Computed values

Crystal & Symmetry & Case & Functional & Remark & Result & measured \\
\hline
Rh2Ca & Fd-3m & under 10 GPa & DFT-PBE & - & mean density of states in a window of roughly ±0.2 eV centred on E_F 1.009 states/eV per atom & - \\
CSi7 & Amm2 & - & GFN1-xTB (tight binding) & - & mean density of states in a window of roughly ±0.2 eV centred on E_F 0.144 states/eV per atom & - \\
Ni3Co2Fe5 & P4/mmm & +3.38% [001]/[110] shear strain & DFT (LDA) & - & mean density of states in a window of roughly ±0.2 eV centred on E_F 1.273 states/eV per atom; spin polarization near the Fermi level 16.02 %; maximum local spin moment 2.435 Bohr magnetons & - \\
rocksalt HfN & Fm-3m & - & DFT-PBEsol & - & mean density of states in a window of roughly ±0.2 eV centred on E_F 0.300 states/eV per atom; average v_F 11.00 10⁵ m/s; shear modulus (VRH average) 170.3 GPa; Young's modulus (Voigt–Reuss–Hill average) 428.2 GPa; C12 112.1 GPa; C44 123.2 GPa & shear modulus 202 GPa (cubic), Young's modulus 420 GPa (ceramic, 298 K, 5% porosity), C12 119 GPa (rock salt), C44 150 GPa (295 K, neutron scattering) \\
L11 CuNi & - & - & DFT (r2SCAN) & doubtful & mean density of states in a window of roughly ±0.2 eV centred on E_F 0.755 states/eV per atom; spin polarization near the Fermi level -44.45 %; maximum local spin moment 0.304 Bohr magnetons & - \\
Y2Mg3Ag5 & Amm2 & - & DFT (r2SCAN) & - & mean density of states in a window of roughly ±0.2 eV centred on E_F 0.619 states/eV per atom & - \\
Zr2CoNiIn & Cmmm & -0.75% biaxial strain in the (001) plane & vdW-DF2 & - & mean density of states in a window of roughly ±0.2 eV centred on E_F 0.735 states/eV per atom & - \\
GePb4C & P3m1 & - & DFT (r2SCAN) & - & mean density of states in a window of roughly ±0.2 eV centred on E_F 0.399 states/eV per atom & - \\